Simulation summary

## LiPdIn2 (space group Fm-3m)
PET-MAD-S 1.6 (machine-learned potential) results
volume: 17.6 Å3/atom

## CaLa2S4 (space group I-42d), -1% biaxial strain in the (001) plane
PBEsol results
volume: 22.1 Å3/atom

## rhombohedral HfVCN (space group R3m)
PBEsol results
volume: 10.2 Å3/atom

## orthorhombic Ba2SnTiO6 (space group Amm2)
rigid-ion Morse (force field) results
remark: doubtful
volume: 13.4 Å3/atom

## monoclinic W2Mo2Ru3Rh (space group Pm)
PET-OMat-S (machine-learned potential) results
volume: 14.9 Å3/atom

## cubic rubidium aluminate (space group Fd-3m)
PBE results
volume: 16.8 Å3/atom
lab value: volume 15.47 Å³/atom (diffraction)

## tetragonal MgTb2Mn2 (space group P4/mbm)
PBE results
volume: 22.6 Å3/atom

## orthorhombic Ba2Fe4P3Br3 (space group Amm2), ε_[100] = +1.5%, uniaxial
PET-OMat-S (machine-learned potential) results
volume: 23.9 Å3/atom

## rock-salt sodium fluoride (space group Fm-3m)
CHGNet 0.3.0 (machine-learned potential) results
volume: 13.0 Å3/atom
lab value: volume 12.44 Å³/atom (303 K, diffraction)

## GaAlN2 (space group P3m1), P3m1 order with 38% unlike pairs
PET-MAD-S 1.6 (machine-learned potential) results
volume: 10.9 Å3/atom

## β-diplatinum silicide
WC results
volume: 14.5 Å3/atom
lab value: Pt2Si (I4/mmm): volume 15.49 Å³/atom (diffraction)

## rhombohedral Ni3Fe (space group R-3m)
PBEsol results
volume: 10.5 Å3/atom
lab value: Ni3Fe (Pm-3m): volume 11.14 Å³/atom (diffraction)